compound; symmetry; case; theory; remark; result; lab value
C₂SiTa; P6₃mc, no. 186; N_C center (next to 1 Si and 3 Ta), 1 in 16; PBE; -; "lattice constant a 3.203 Å; lattice constant c 11.13 Å; mean distance from the doped site to its 4 nearest neighbours 1.992 Å; change in volume per atom -0.576 %"; -
ordered In₀.₂₅Ga₀.₇₅Se; P3m1, no. 156; -; PBE+D3(BJ); -; "lattice constant a 3.836 Å; lattice constant c 16.09 Å"; -
silver; Fm3̄m, no. 225; Au_Ag center, 1 in 27; PBEsol; doubtful: the cell may not be fully relaxed; "lattice constant a 4.054 Å; mean distance from the doped site to its 12 nearest neighbours 2.870 Å; change in volume per atom 0.129 %"; -
CoCuSi₂; Pmn2₁, no. 31; -; PBEsol; -; "lattice constant a 3.365 Å; lattice constant b 5.151 Å; lattice constant c 5.601 Å; density 6.112 g/cm³; mean distance to the nearest neighbour 2.271 Å; shortest distance between two atoms 2.260 Å"; -
rubidium nickel chloride; P6₃/mmc, no. 194; -; PBEsol; not the ground state; "lattice constant a 6.875 Å; lattice constant c 5.811 Å; density 3.497 g/cm³; mean distance to the nearest neighbour 2.581 Å; mean distance from Ni to its 6 nearest neighbours 2.366 Å"; a = 6.95, c = 5.9 Å (298 K)
Al2NP; C222; S substituting for P, under +0.8% of biaxial strain in the (110) plane (on the ordered crystal's own axes), 1 in 8; PBE; -; "lattice constant a 4.900 Å; lattice constant b 4.993 Å; lattice constant c 4.954 Å; mean distance from the doped site to its 4 nearest neighbours 2.355 Å; change in volume per atom -0.351 %"; -
A15 V3Sn; Pm-3n; Pb substituting for Sn, 25% Pb; r²SCAN; -; "lattice constant a 4.954 Å; mean distance from the doped site to its 12 nearest neighbours 2.805 Å; change in volume per atom 0.908 %"; -
magnesium chromate; Cmcm, no. 63; -; PBEsol; -; "lattice constant a 5.474 Å; lattice constant b 8.330 Å; lattice constant c 6.361 Å"; a = 5.497, b = 8.368, c = 6.147 Å (diffraction, on the paper's own axes)
HfS₆SnZr; P3m1, no. 156; Bi_S center (site 2 of 6), 1 in 24; PBE+D3(BJ); -; "lattice constant a 3.629 Å; lattice constant c 17.69 Å; mean distance from the doped site to its 3 nearest neighbours 3.001 Å; change in volume per atom 2.114 %"; -
bcc Fe; Im-3m; Mn substituting for Fe, 12.5% Mn; PBEsol; -; "lattice constant a 2.783 Å; mean distance from the doped site to its 8 nearest neighbours 2.410 Å; change in volume per atom -0.467 %"; -
Pa₃Sb₄; I4̄3d, no. 220; -; r²SCAN; -; lattice constant a 9.144 Å; -
Pb₂S₂SeSn; P3m1, no. 156; -; PBE; -; "lattice constant a 4.254 Å; lattice constant c 10.45 Å; density 6.855 g/cm³; mean distance to the nearest neighbour 2.957 Å; shortest distance between two atoms 2.946 Å"; -
C49 zirconium disilicide; -; Zn_Si center (next to 4 Si and 4 Zr), under +1.2% of biaxial strain in the (001) plane, 1 in 20; PBE; -; "lattice constant a 3.750 Å; lattice constant b 14.98 Å; lattice constant c 3.658 Å; mean distance from the doped site to its 8 nearest neighbours 2.759 Å; change in volume per atom 0.130 %"; -
ordered BaZr₀.₅Ti₀.₅O₃; Fm3̄m, no. 225; vanadium substituting for Zr, 1 in 4; PBEsol; -; "lattice constant a 8.108 Å; mean distance from the doped site to its 6 nearest neighbours 1.989 Å; change in volume per atom -1.257 %"; -
ordered Ge₁.₅Si₁.₅N₄; R3, no. 146; O_N center (next to 2 Ge and 1 Si), 1 in 16; PBE; -; "lattice constant a 9.492 Å; lattice constant c 5.818 Å; mean distance from the doped site to its 3 nearest neighbours 1.930 Å; change in volume per atom 1.580 %"; -
BiClO₂Sr; Cmcm, no. 63; -; r²SCAN; -; "lattice constant a 5.733 Å; lattice constant b 12.46 Å; lattice constant c 5.613 Å; density 6.030 g/cm³; mean distance to the nearest neighbour 2.464 Å; shortest distance between two atoms 2.189 Å"; a = 5.711, b = 12.408, c = 5.589 Å (powder X-ray diffraction, on the paper's own axes)
SnSi5C6; P3m1; -; r²SCAN; -; "lattice constant a 3.159 Å; lattice constant c 15.59 Å"; -
BaBiLi; P6̄2m, no. 189; Cd_Li center, 11.1% Cd; PBE; -; "lattice constant a 8.410 Å; lattice constant c 5.083 Å; mean distance from the doped site to its 12 nearest neighbours 3.640 Å; change in volume per atom 0.614 %"; -
SSe₅Sn₂Ta; -; isolated sheet; PBE; -; "lattice constant a 6.631 Å; lattice constant b 11.55 Å; mean distance to the nearest neighbour 2.592 Å; height between the outermost atoms 3.113 Å; mean distance from Ta to its 6 nearest neighbours 2.595 Å"; -
ordered Sn₀.₅Ge₀.₅; P3m1, no. 156; Mn_Sn center, 1 in 18; r²SCAN; -; "lattice constant a 4.296 Å; lattice constant c 7.107 Å; mean distance from the doped site to its 4 nearest neighbours 2.510 Å; change in volume per atom -1.600 %"; -
CdHgSTe; R3m; -; PBEsol; -; "lattice constant a 4.371 Å; lattice constant c 21.42 Å; density 6.642 g/cm³; mean distance to the nearest neighbour 2.597 Å; shortest distance between two atoms 2.503 Å"; -
Cd5ZnS6; P3m1; P substituting for S (site 3 of 6), 1 in 18; r²SCAN; -; "lattice constant a 4.086 Å; lattice constant c 20.27 Å; mean distance from the doped site to its 4 nearest neighbours 2.451 Å; change in volume per atom 0.106 %"; -
D019 yttrium trialuminide; P6₃/mmc, no. 194; -; PBEsol; -; "lattice constant a 6.232 Å; lattice constant c 4.559 Å; density 3.679 g/cm³; mean distance to the nearest neighbour 2.832 Å; mean distance from Y to its 12 nearest neighbours 3.078 Å"; "a = 6.276, c = 4.582 Å (Ni3Sn type, single crystal, X-ray diffraction); YAl3 (hexagonal, high-temperature): density = 3.6 g/cm³"
GaN; Cmc21; C substituting for N, under +1.2% of biaxial strain in the (11-20) plane, 25% C; LDA; -; "lattice constant a 3.139 Å; lattice constant b 5.531 Å; lattice constant c 5.206 Å; mean distance from the doped site to its 4 nearest neighbours 1.978 Å; change in volume per atom 0.203 %"; -